Within LDA, S3Ti (space group No. 63) (-1.5% equibiaxial strain in (010)) (remark: without LO-TO splitting) is found to have a highest Γ-point phonon frequency of 537 cm-1. In experiments on unstrained S3Ti (monoclinic, P21/m), the highest zone-centre phonon is 556 cm⁻¹ (300 K, Raman spectroscopy).
ordered AlAs0.25Sb0.75 (space group No. 115) (+2% uniaxial deformation along [100]) was studied in r2SCAN (remark: without LO-TO splitting), where its highest Γ-point phonon frequency equals 348 cm-1.
FeHfNb (space group No. 74) was studied in HISS (remark: without LO-TO splitting), where its highest Γ-point phonon frequency equals 324 cm-1.
Within r2SCAN, As2Ga3In2Sb3 (space group No. 160) (-0.5% equibiaxial strain in (10-10)) (remark: without LO-TO splitting) is found to have a highest Γ-point phonon frequency of 252 cm-1.
Within PET-MAD-S 1.6 (machine-learned potential), Al2CdTe4 (space group No. 111) (remark: without LO-TO splitting) is found to have a highest Γ-point phonon frequency of 349 cm-1.
Within r2SCAN, KAgTe (space group P-6m2) (remark: without LO-TO splitting) is found to have a highest Γ-point phonon frequency of 139 cm-1.
Within LDA, rutile GeO2 (space group P42/mnm) (remark: without LO-TO splitting) is found to have a highest Γ-point phonon frequency of 842 cm-1. In the lab, it shows a highest zone-centre phonon of 873 cm⁻¹ (rutile-type, 300 K, micro-Raman spectroscopy).
Within PBEsol, Cl2HK (space group No. 15) (remark: without LO-TO splitting) is found to have a highest Γ-point phonon frequency of 1116 cm-1.
Within r2SCAN, AlN3Sc2 (space group No. 12) (sheared by +0.75% between the [010] and [100] axes) (remark: without LO-TO splitting) is found to have a highest Γ-point phonon frequency of 765 cm-1.
L12 CdPt3 (+1.6% equibiaxial strain in (001)) was studied in r2SCAN (remark: without LO-TO splitting), where its highest Γ-point phonon frequency equals 186 cm-1.
La3CuAl3Si2 (space group P-62m) was studied in PET-OMat-S (machine-learned potential) (remark: without LO-TO splitting), where its highest Γ-point phonon frequency equals 267 cm-1.
SiC (space group P3m1) was studied in r2SCAN (remark: without LO-TO splitting), where its highest Γ-point phonon frequency equals 944 cm-1. Experiment gives SiC (3C (zinc blende), F-43m) a highest zone-centre phonon of 797.5 cm⁻¹ (292 K, FTIR reflectance).
Within PET-OMAD-S (machine-learned potential), AuBaSbSr (space group No. 216) (remark: without LO-TO splitting) is found to have a highest Γ-point phonon frequency of 109 cm-1.
Within PET-OMat-S (machine-learned potential), Co4ScTi (space group No. 216) (remark: without LO-TO splitting) is found to have a highest Γ-point phonon frequency of 339 cm-1.
Within PBEsol, Ba3MoO6 (space group No. 12) (+1% equibiaxial strain in (010)) (remark: without LO-TO splitting) is found to have a highest Γ-point phonon frequency of 741 cm-1.
Br2Pb2Te (space group No. 166) was studied in rVV10 (remark: without LO-TO splitting), where its highest Γ-point phonon frequency equals 128 cm-1.